crystal; space group; method; result; measured
CsPr3Ru4Ir4Sn2Si6; P-4m2; r²SCAN; "Wulff-averaged surface energy 0.68 J/m2; relative area of the most exposed facet family in the Wulff construction 72 %; ECS flatness 5.25; Wulff shape elongation 1; Wadell sphericity of the Wulff polyhedron 0.61; formation energy of a 5 nm nanoparticle -0.645 eV/atom"; -
MgW6O12; R-3; r²SCAN; volume per atom 11.9 Å³/atom; -
zinc metavanadate (ZnV2O6); C2/m; HSE06; "calculated direct gap E_g^dir 4.15 eV; D_calc 3.75 g/cm³; E_compound − E_competing phases 18 meV atom⁻¹"; "smallest direct gap = 2.6 eV (powder, diffuse reflectance); ZnV2O6 (C2): density = 4350 kg/m³"
LiInOF2; Pnma; r2SCAN+rVV10; volume per atom 12.3 Å³/atom; -